Formula  Symmetry  System  experiment  Functional  Volume [Å³/atom]
Mo4SSe7  Cm  +0.8% biaxial strain in the (100) plane  -  PBE+D3(BJ)  19.7
HfZrS4  P-3m1  -1.5% uniaxial strain along [1-100]  -  PBE+D3(BJ)  21.4
Ge3C  P63mc  -  -  GFN1-xTB (tight binding)  18.6
breithauptite (NiSb)  P63/mmc  -  volume 17.28 Å³/atom (diffraction)  PET-OMat-S (machine-learned potential)  17.5
rock-salt ZrN  Fm-3m  +1.5% biaxial strain in the (001) plane  unstrained ZrN (Fm-3m): volume 11.99 Å³/atom (diffraction)  DFT (r2SCAN)  12.4
epsilon-Cu3Sn  Pmmn  (001)-plane biaxial strain: +1.2%  unstrained Cu3Sn (Pmmn): volume 14.05 Å³/atom (diffraction)  DFT (PBEsol)  14.0
rhombohedral Li2BiNbO6  R3  ε_[0001] = +1.5%, uniaxial  -  DFT (PBEsol)  11.1
rhombohedral GaAlO3  R3c  ε_[0001] = +1.5%, uniaxial  -  DFT (PBEsol)  9.2
orthorhombic CdAs  Pbca  (001)-plane biaxial strain: -0.8%  -  PET-OMAD-S (machine-learned potential)  23.1
orthorhombic RbCaBr2I  Pmma  -  -  MACE-MPA-0 (machine-learned potential)  40.9
orthorhombic K2Te3  Pnma  (001)-plane biaxial strain: +2.25%  unstrained K2Te3 (Pnma): volume 37.70 Å³/atom (diffraction)  PET-OMat-S (machine-learned potential)  39.9
trigonal GeSi5C6  P3m1  2 GPa  -  DFT (PBE)  10.7
MoP  P-6m2  -  volume 14.35 Å³/atom (diffraction)  DFT (PBE)  14.5
tetragonal PtZnSeTe  P4/mmm  -  -  PET-OMAD-S (machine-learned potential)  20.0
rhombohedral LaGaO3  -  (0001)-plane biaxial strain: -0.75%  unstrained LaGaO3 (R-3c): volume 11.91 Å³/atom (diffraction)  MACE-MPA-0 (machine-learned potential)  12.0
orthorhombic CoFeNi6  Cmmm  -  -  MEAM (force field)  11.1
orthorhombic CaMgAsI  Pmm2  -  -  DFT-LDA  34.3
cubic perovskite KZnF3  Pm-3m  ε_[001] = -0.8%, uniaxial  unstrained KZnF3 (Pm-3m): volume 13.29 Å³/atom (diffraction)  MACE-MPA-0 (machine-learned potential)  14.1
tetragonal Ca5Cl2Br8  P4/n  -  -  PET-OMAD-S (machine-learned potential)  26.5
triclinic Sn3SeO6  P-1  (001)-plane biaxial strain: +0.8%  -  rev-vdW-DF2  16.5
rhombohedral Co5SbO8  R-3m  -  -  PBE+U  11.2
trigonal CuAl3  P-3m1  -  -  PET-OMAD-S (machine-learned potential)  14.7
Al2Cu  I4/mcm  at 9 GPa  Al2Cu (I4/mcm) at ambient pressure: volume 14.96 Å³/atom (diffraction)  PET-MAD-S 1.6 (machine-learned potential)  13.5
hexagonal CrN  P63/mmc  -  CrN (Fm-3m): volume 8.92 Å³/atom (diffraction)  DFT (r2SCAN)  8.0